DFT-PBEsol gives a Rh2O3(II)-type indium oxide(010) slab (5.5 Å thick) a CBM depth below vacuum of 5.67 eV. Measurements on In2O3 (Ia-3) find an electron affinity of 4.5 eV. DFT-PBEsol gives Zn on the Au site (Zn$_{\mathrm{Au}}$) in Sn$_2$In$_2$Au in Aea2, No. 41 (25% Zn doping) a cell length a of 6.432 Å, a b of 6.455 Å, a lattice parameter c of 11.75 Å, an average of the 8 shortest interatomic distances from the doping site of 2.835 Å and a lattice volume change on a per-atom basis of -0.078 %. PBE0@PBE gives a neutral Ga-on-Al antisite (Ga$_{\mathrm{Al}}$) (site 2 of 5) in Al$_5$GaAs$_6$ in Cm, No. 8 (36-atom host supercell) a theoretical largest eigenvalue gap in the neighborhood of the Fermi level of 2.818 eV and a theoretical E$_{LUMO}$ − E$_{HOMO}$ of 2.818 eV. DFT-PBEsol gives N-phase sodium niobate a cell length a of 5.489 Å, a lattice parameter c of 13.70 Å, a density of 4.568 g cm⁻³, a ⟨d$_{NN}$⟩ of 1.998 Å and an average distance from Nb to its 6 nearest neighbors of 1.992 Å. In experiments on it, a = 5.486, c = 13.73 Å (84 K, diffraction). In experiments on NaNbO3 (orthorhombic, Pbcm), the density is 4.55 g/cm³. DFT-PBE gives Pd$_{16}$SbPI$_2$ in I-4, No. 82 a N(E) within ~0.4 eV of E$_F$ of 0.546 states/eV per atom and a formation energy referenced to the P-4 phases of Pd$_8$PI and Pd$_8$SbI of 6.270 meV/atom. PET-MAD-S 1.6 (machine-learned potential) predicts that AlGaS$_3$ in Cc, No. 9 has a bulk modulus B$_0$ of 37 GPa. DFT-PBEsol gives Ga on the Si site (Ga$_{\mathrm{Si}}$) in zinc silicon nitride in R3m, No. 160 (1 of 7 replaced) a cell length a of 3.062 Å, a lattice parameter c of 15.55 Å, a mean shortest interatomic distance from the doping site of 1.843 Å and a lattice volume change on a per-atom basis of 0.964 %. PBE+D3(BJ) gives an isolated sheet of 24H-cadmium iodide (layer count 3) an ionization potential (IP) of 6.24 eV. DFT (r2SCAN) gives HgCd$_4$TeSe$_4$ in Cm, No. 8 a formation energy from the elements of -0.60 eV atom⁻¹. DFT-PBE predicts that a neutral Cr-site vacancy (V$_{\mathrm{Cr}}$) in Fe$_3$Cr$_3$Ge$_2$ in P-6m2, No. 187 (24-atom host supercell) (remark: doubtful) has a N(E) within ~0.4 eV of E$_F$ of 1.039 states/eV per atom, a spin polarization near the Fermi level of -5.62 %, a net spin magnetization integrated over the cell of 15.55 μB and a highest spin magnetic moment among all atomic sites of 2.025 μB. DFT-PBE gives Rh$_2$CaO$_4$ in Fd-3m, No. 227 a volume of 12.8 Å³/atom. Experiment gives Rh2CaO4 (Pnma) a volume of 10.48 Å³/atom (diffraction). PET-OMAD-S+D3(BJ) (machine-learned potential) predicts that a PtNa$_2$H$_6$(110) slab in Fm-3m, No. 225 (10.2 Å thick) has a surface energy per unit area of 0.56 J/m2. optB88-vdW predicts that an isolated sheet of CdSiSeTe$_2$ in R3m, No. 160 (layer count 2) (remark: doubtful) has an E$_{vac}$ − E$_F$ of 4.73 eV. DFT-PBEsol gives Si substituting for Al in CdInAlO4 in R3m (1 in 4) a theoretical largest eigenvalue gap in the neighborhood of the Fermi level of 0.932 eV and a theoretical E$_{LUMO}$ − E$_{HOMO}$ of 0.000 eV. DFT-PBE predicts that Zr2GeSi3N8 in C2/m has an average distance from Ge to its 6 nearest neighbors of 2.088 Å and an average distance from Zr to its 6 nearest neighbors of 2.150 Å. rev-vdW-DF2 predicts that Ge2SSe in P21/m has a theoretical smallest direct gap of 1.109 eV. In the lab, Ge2SSe (alloy, Pnma) shows a smallest direct gap of 1.38 eV (polarised absorption and photoreflectance). PBEsol+D3(BJ) gives an isolated sheet of antimony selenide in Pnma, No. 62 (1 monolayer) (remark: doubtful: it includes the strain energy of another functional's geometry) a formation energy from the elements of -0.04 eV atom⁻¹. WC gives a film, in (001) orientation, of nickel monosilicide (roughly 8 Å in thickness, outermost Si sites occupied by Ge) an E$_{vac}$ − E$_F$ of 4.59 eV. hybrid DFT (HSE06) predicts that a neutral Te-site vacancy (V$_{\mathrm{Te}}$) (next to 3 Sb) in a sheet of ScSnSbTe$_4$ (28-atom host supercell) (remark: doubtful: the step to a band edge, which was taken from another method's bands, may not hold here) has a theoretical largest eigenvalue gap in the neighborhood of the Fermi level of 0.330 eV. DFT-PBE predicts that Heusler InNi$_2$Mn has a net magnetization of 1.07 Bohr magnetons per atom. In the lab, it shows a saturation moment per atom of 1.1 μB (powder, ground-state spontaneous magnetisation). DFT (r2SCAN) gives a PdPt$_4$(100) slab in C2/m, No. 12 (8.0 Å thick) (remark: doubtful: it includes the strain energy of another functional's geometry) a surface energy per unit area of 1.97 J/m2. WC gives a Ta$_2$TiSi$_6$(001) slab in C222, No. 21 (19.8 Å thick) (remark: doubtful: it includes the strain energy of another functional's geometry) a surface energy per unit area of 2.69 J/m2. DFT-PBE gives Zr on the Nb site (Zr$_{\mathrm{Nb}}$) in W$_2$NbHfC$_3$ in R3m, No. 160 (1 of 4 replaced) a N(E) within ~0.4 eV of E$_F$ of 0.292 states/eV per atom. DFT (LDA) gives the neutral Cl self-interstitial (Cl$_{\mathrm{i}}$) in thallium chloride in Fm-3m, No. 225 (32-atom supercell, Cl-rich conditions) (remark: doubtful: it includes the strain energy of another functional's geometry) a ΔE$_f$ of -0.11 eV.